Within vdW-DF3-opt2, aluminate sodalite Ca4Al6WO16 (I-43m, cubic) is found to have a bulk modulus of 85 GPa. When Ca4Al6WO16 (sodalite type) is measured, the bulk modulus is 59 GPa.
Within r2SCAN+D3, CeCo3B2 (P6/mmm) is found to have a lattice constant a of 5.101 Å and a lattice constant c of 2.882 Å. In experiments on it, a = 5.057 Å (298 K).
Within r2SCAN0, Tb4GaSbS9 (Aea2) (on the r2SCAN structure) (remark: 4f levels left out) is found to have a calculated band gap of 4.04 eV. In experiments on it, the band gap is 2.44 eV (orthorhombic).
In4Se3 (Pnnm) was studied in revPBE+D3, where its lattice constant a equals 12.284 Å, its lattice constant b equals 15.021 Å and its lattice constant c equals 4.117 Å. As measured, it has a = 15.297, b = 12.308, c = 4.081 Å (orthorhombic layered, X-ray diffraction, on the paper's own axes).
rocksalt rubidium bromide (structure relaxed with r2SCAN+rVV10) was studied in mTASK, where its calculated least direct gap equals 8.94 eV. In experiments on it, the band gap is 7.2 eV (NaCl structure).
Within vdW-DF-cx, spinel Mn ferrite is found to have a volume of 10.4 Å³ per atom. Experiment gives MnFe2O4 (Fd-3m) a volume of 10.96 Å³/atom (diffraction).
alpha-MoSi2 (I4/mmm) was studied in OFR2, where its isotropic shear modulus equals 190 GPa, its isotropic Young's modulus equals 442 GPa, its isotropic Poisson's ratio equals 0.162, its elastic constant C11 equals 412 GPa, its elastic constant C12 equals 117 GPa and its elastic constant C13 equals 94.9 GPa. In experiments on it, the shear modulus is 164.8 GPa (tetragonal, sample density 5.991 g/cm3, about 96% dense), the Young's modulus is 440 GPa (at room temperature), the Poisson's ratio is 0.15 (single crystal, ultrasonic pulse echo at room temperature), the C11 is 410 GPa (C11b, single crystal, 0 K values), the C12 is 115 GPa (C11b, single crystal, 0 K values) and the C13 is 87.5 GPa (C11b, single crystal, 0 K values).
Within DFT (r2SCAN), theta-Fe4Al13 (C2/m, monoclinic) is found to have a volume of 14.1 Å³ per atom.
gadolinium ferroborate (GdFe3(BO3)4) (R32, rhombohedral) was studied in rVV10, where its calculated least direct gap equals 0.96 eV.
CsNbB2O6 (Pmn2_1, orthorhombic) was studied in DFT (r2SCAN), where its lattice constant a equals 7.579 Å, its lattice constant b equals 3.996 Å and its lattice constant c equals 9.766 Å. As measured, it has a = 7.527, b = 3.988, c = 9.717 Å (diffraction, on the paper's own axes).
Within r2SCAN+D4, potassium blue bronze (K3Mo10O30) is found to have a formation energy of -2.18 eV per atom.
Within HSE06 with spin-orbit coupling, chalcopyrite CdSiAs2 (I-42d) (on the r2SCAN structure) is found to have a calculated least direct gap of 1.38 eV. In experiments on it, the band gap is 1.55 eV (chalcopyrite, at Γ).
Within r2SCAN+D3, AlB2-type magnesium diboride is found to have a bulk modulus of 157 GPa. Experiment gives it a bulk modulus of 155 GPa (hexagonal MgB2 (AlB2 type), powder, 300 K, synchrotron x-ray diffraction in diamond anvil cell).
Within r2SCAN+rVV10, antifluorite Mg2Ge (Fm-3m) is found to have an elastic constant C33 of 126 GPa, an elastic constant C44 of 49.3 GPa and an elastic constant C66 of 49.3 GPa. Measurements on Mg2Ge (Fm-3m) find a C44 of 47 GPa (single crystal, 298 K, adiabatic).
Within DFT (r2SCAN), antifluorite diberyllium carbide is found to have an isotropic shear modulus of 243 GPa, an isotropic Young's modulus of 523 GPa, an isotropic Poisson's ratio of 0.0784, an elastic constant C11 of 606 GPa, an elastic constant C12 of 7.5 GPa and an elastic constant C13 of 7.5 GPa. As measured, Be2C (Fm-3m) has a Young's modulus of 314.4 GPa (CaF2 type) and a Poisson's ratio of 0.1.
Ag2PdO2 (Immm, orthorhombic) was studied in revPBE+D3, where its lattice constant a equals 2.981 Å, its lattice constant b equals 4.565 Å and its lattice constant c equals 9.888 Å. When it is measured, a = 3.008, b = 4.555, c = 9.898 Å (diffraction, on the paper's own axes).
Within PBE+D3, rutile ZnF2 (P42/mnm) is found to have an isotropic shear modulus of 33.4 GPa, an isotropic Young's modulus of 90.5 GPa, an isotropic Poisson's ratio of 0.353, an elastic constant C11 of 116 GPa, an elastic constant C12 of 90.8 GPa and an elastic constant C13 of 86.4 GPa. Experiment gives ZnF2 (P42/mnm) a shear modulus of 39.4 GPa, a Poisson's ratio of 0.341 (rutile, 298 K, Hill average of single-crystal constants, ultrasonic pulse), a C11 of 125.5 GPa, a C12 of 91.8 GPa and a C13 of 83 GPa.
Within vdW-DF-cx, tetragonal rutile stannic oxide is found to have a bulk modulus of 190 GPa. Measurements on SnO2 (P42/mnm) find a bulk modulus of 203 GPa (polycrystal, ultrasonic).
Within PBE+D3, rocksalt magnesium sulphide is found to have an elastic constant C33 of 163 GPa, an elastic constant C44 of 56.5 GPa and an elastic constant C66 of 56.5 GPa.
rocksalt ytterbium(II) sulfide was studied in PBE+D3, where its isotropic shear modulus equals 56.1 GPa, its isotropic Young's modulus equals 132 GPa, its isotropic Poisson's ratio equals 0.180, its elastic constant C11 equals 193 GPa, its elastic constant C12 equals 7.0 GPa and its elastic constant C13 equals 7.0 GPa.
Within HSE06+D3, alpha-BiBO is found to have a bulk modulus of 55 GPa. As measured, BiB3O6 (C2) has a bulk modulus of 38 GPa (high-pressure powder XRD).
Within HSE06+D3, inverse spinel NiFe2O4 (Imma) (remark: D3 may have made this false) is found to have an isotropic shear modulus of 78.6 GPa, an isotropic Young's modulus of 210 GPa and an isotropic Poisson's ratio of 0.335. When NiFe2O4 (Fd-3m) is measured, the Young's modulus is 180 GPa and the Poisson's ratio is 0.327 (polycrystal, 298 K). When NiFe2O4 (trevorite, Fd-3m) is measured, the shear modulus is 71.3 GPa (ultrasonic).
CaCu5-type lanthanum pentanickel (P6/mmm, hexagonal) was studied in optB88-vdW, where its bulk modulus equals 140 GPa. In the lab, it shows a bulk modulus of 127 GPa (hexagonal).
Pb2V2O5(SeO3)2 (P-1) was studied in r2SCANh, where its lattice constant a equals 6.859 Å, its lattice constant b equals 7.178 Å, its lattice constant c equals 9.850 Å, its cell angle α equals 96.70 degrees, its cell angle β equals 93.66 degrees and its cell angle γ equals 95.66 degrees.